PBEsol predicts that Al4NSb3 [Cm, monoclinic] has a formation energy of -0.06 eV/atom.
HSE06 predicts that InSc2Se [P63/mmc, hexagonal] has a calculated band gap of 0.00 eV.
rev-vdW-DF2 predicts that TaNb3N4 [Cm] (remark: doubtful: it includes the strain energy of another functional's geometry) has a total energy with respect to the Pmm2-ordered phase of -0.560 meV atom⁻¹.
DSH gives coesite (SiO2) [C2/c, monoclinic] (+1.6% (010) biaxial strain) a calculated min. direct gap of 10.15 eV. In experiments on unstrained SiO2 (P42/mnm), the optical gap is 8.75 eV (single crystal, 290 K, optical absorption threshold).
vdW-DF3-opt1 gives beta-MoSi2 (remark: doubtful: the gap is so narrow that the bands may be crossed or inverted) a calculated band gap of 0.06 eV.
r2SCAN gives alpha-Ga4GeO8 (uniaxially strained by -1.5% along [010]) a mean atomic volume of 10.9 Å³ per atom. When unstrained Ga4GeO8 (C2/m) is measured, the volume is 10.84 Å³/atom (diffraction).
LAK predicts that Al3CoPt2 [P4/mmm, tetragonal] (remark: doubtful: it includes the strain energy of another functional's geometry) has a formation energy of -0.75 eV/atom.
HSE06 predicts that SnS2 [Fd-3m, cubic] (at 3 GPa) has a lattice constant a of 10.21 Å, a mass per unit volume of 4.566 g/cm³, a mean nearest-neighbour (NN) spacing of 2.542 Å, a shortest Sn–X distance (X in the first shell) of 2.542 Å, a maximum distance from Sn to its first-shell neighbors of 2.542 Å and a dilatation ΔV/V of -5.809 %. In the lab, SnS2 (berndtite (beta), P-3m1) at ambient pressure shows a density of 4.46 g/cm³.
PET-OMat-S (machine-learned potential) gives SiC [P3m1, trigonal] a mean atomic volume of 10.8 Å³ per atom. Experiment gives SiC (R3m) a volume of 10.33 Å³/atom (diffraction).
LDA predicts that IrAgCs2Cl6 [Fm-3m, cubic] (remark: doubtful: it includes the strain energy of another functional's geometry) has a formation energy of -1.40 eV/atom.
LDA predicts that CoCu4Ru3 [Amm2, orthorhombic] (same cell size and shape as Ru3Rh4Co) has an electronic density of states near the Fermi level (within about 0.2 eV) of 1.391 states/eV per atom, a near-EF spin polarization of -1.02 % and a largest single-site spin moment (m_max) of 1.387 Bohr magnetons.
PET-MAD-S 1.6 (machine-learned potential) gives Cd2Ag3CuGe2S2Te6 [P1, triclinic] (at 8 GPa) a mean atomic volume of 23.3 Å³ per atom.
r2SCAN predicts that NiCo3Ru2 [Pm, monoclinic] (at 4.5 GPa) has a magnetization M of 1.07 μB per atom.
PBEsol gives Ag2Sr [P6/mmm, hexagonal] an electronic density of states near the Fermi level (within about 0.2 eV) of 0.371 states/eV per atom, an average electron speed at the Fermi level of 7.380 10⁵ m/s, a VRH shear modulus G of 18.29 GPa, an isotropic Young's modulus in the Voigt–Reuss–Hill (VRH) scheme of 48.29 GPa, a C11 of 89.49 GPa and a C12 of 56.36 GPa.
PBEsol+DMFT predicts that Cu2BaO3 [Cmmm, orthorhombic] has a calculated band gap of 0.99 eV.
r2SCAN predicts that Mn3Pd4In [I4/mmm] (at 4 GPa) (remark: not the ground state) has a mean atomic volume of 15.2 Å³ per atom.
TM gives PbGe3Te4 [Pm-3m, cubic] a mean atomic volume of 28.0 Å³ per atom.
PET-OMat-S (machine-learned potential) gives ordered HgGaS1.5Te0.5 [Pm, monoclinic] a mean atomic volume of 27.1 Å³ per atom.
r2SCAN+D3(BJ) predicts that C16H4Cl4N4 [P-1, triclinic] (at 2 GPa) (remark: doubtful) has a reciprocal of the direction-averaged inverse hole effective mass of 1.576 m_0.
SCAN gives YNiSb [F-43m] (+1.6% biaxial strain in the (001) plane) a mean atomic volume of 21.2 Å³ per atom. In experiments on unstrained YNiSb (F-43m), the volume is 20.96 Å³/atom (diffraction).
r2SCAN predicts that V5Ba5O14 [P-3m1, trigonal] (+1% (0001) biaxial strain) has an electronic density of states near the Fermi level (within about 0.4 eV) of 0.268 states/eV per atom, a near-EF spin polarization of 96.47 % and a largest single-site spin moment (m_max) of 2.031 Bohr magnetons.
TM predicts that C20H28S4 [P-1, triclinic] has a CBM effective mass of 1.35 m_0.
PBEsol gives CdNiPt4 [P4/mmm, tetragonal] (remark: doubtful) a near-EF spin polarization of -21.23 %.
LAK predicts that CuZrF6 [Fm-3m, cubic] (same cell size and shape as ZrAuF6) (remark: doubtful: the average over energy may be far from the value at the Fermi level itself, and can even change the other way) has an electronic density of states near the Fermi level (within about 0.2 eV) of 0.599 states/eV per atom.